Simulation summary

compound, space group, case, theory, result, experiment
manganese(III) fluoride, I4/m, -, r2SCAN+U, density 3.37 g/cm³; energy above competing phases 7 meV/atom, "MnF3 (triclinic, distorted rhombohedral, P-1): density = 3.66 g/cm³ (powder, X-ray diffraction)"
mercury vanadium oxide (HgVO3), R-3, -, r2SCAN+U, net moment 0.00 μB per atom, -
1T-CCl2Lu2, -, -, r2SCAN+rVV10, energy of formation -1.88 eV per atom, -
Cs2Sr4I9, P-1, -, r2SCAN+rVV10, net moment 0.00 μB per atom, -
cesium aluminate, Fd-3m, -, r2SCAN meta-GGA, energy of formation -2.77 eV per atom, -
magnesium nitrate, I-42d, -, DFT (PBE), energy of formation -0.87 eV per atom, Mg(NO3)2 (Pa-3): formation enthalpy = -188.97 kcal/mol (298 K)
lithium barium strontium iodide (Li2BaSrI6), Amm2, -, r2SCAN meta-GGA, density 4.63 g/cm³; energy above competing phases 13 meV/atom; cohesive energy 3.21 eV/atom, -
La2O2Te, P-3m1, no spin, r2SCAN meta-GGA, density 6.41 g/cm³; cohesive energy 6.35 eV/atom, -
Br3HgIK2, P21, -, r2SCAN+rVV10, net moment 0.00 μB per atom, -
glaserite-type K3O8ScV2, -, -, r2SCAN+rVV10, bulk modulus 60 GPa, -
Cs2Mn4SnAs2, I4/mmm, -, r2SCAN+rVV10, volume 26.0 Å³ per atom, -
Ti3Fe9Si4, Pm-3m, -, r2SCAN meta-GGA, energy of formation -0.40 eV per atom, -
rhombohedral cesium germanium chloride, -, -, "G0W0@r2SCAN, before the exciton", "computed band gap by G0W0, before the exciton 3.37 eV", -
BaSrAsI, R3m, -, DD-RSH-CAM with spin-orbit coupling, computed band gap 2.42 eV, -
rubidium cobalt oxide (Rb2Co2O5), R-3m, -, r2SCAN+U, net moment 0.00 μB per atom, -
Sr4FeO5, Pmmm, -, r2SCAN+rVV10, density 5.14 g/cm³; energy above competing phases 38 meV/atom; cohesive energy 5.43 eV/atom, -
UNiBeTe, P21/m, -, r2SCAN+rVV10, energy of formation -0.53 eV per atom, -
cesium gold telluride (CsAuTe), Cmcm, -, r2SCAN meta-GGA, net moment 0.00 μB per atom, -
KO2Sb, C2/c, -, DD-r2SCANH with spin-orbit coupling, excess of the least direct gap over the band gap by DD-r2SCANH 0.00 eV, -
BrCuSTe, P21/c, -, HSE06 hybrid DFT, computed band gap 2.03 eV, -
AlCsS4Si, I-4, -, r2SCAN meta-GGA, energy of formation -1.27 eV per atom, -
antifluorite potassium oxide, Fm-3m, -, "HSE06, on r2SCAN's cells", HSE06 gap's slope with pressure 123.7 meV per GPa, -
KOH·4H2O, P1, -, r2SCAN+rVV10, volume 8.2 Å³ per atom, KH9O5 (P21/c): volume = 9.34 Å³/atom (diffraction)
Gd2Mg15, R-3m, -, DFT (PBE), energy of formation -0.01 eV per atom, -
lithium iron oxide (Li7Fe6O13), P1, -, HSE06 hybrid DFT, computed band gap 1.45 eV, -
intermetallic Rb2TlIn2, I4/mmm, -, HSE06 hybrid DFT, computed band gap 0.52 eV, -
sodium magnesium iodide (Na2MgI4), Pnma, -, r2SCAN meta-GGA, energy of formation -1.36 eV per atom, -
AgCrF5, C2/c, -, r2SCAN meta-GGA, energy of formation -2.33 eV per atom, -
β-lithium nitride, -, -, r2SCAN meta-GGA, electronic permittivity by r2SCAN 4.86, -
potassium lithium magnesium hydride (K2Li2Mg3H10), I4/mmm, -, DFT (PBEsol), volume 11.2 Å³ per atom, -
cubic BAs, F-43m, -, r2SCAN meta-GGA, energy of formation -0.10 eV per atom, -
CaH3O3Rb, P1, compare: mixture, BEEF-vdW against the same mixture, energy in BEEF-vdW above the mixture of its competing phases 24 meV per atom, -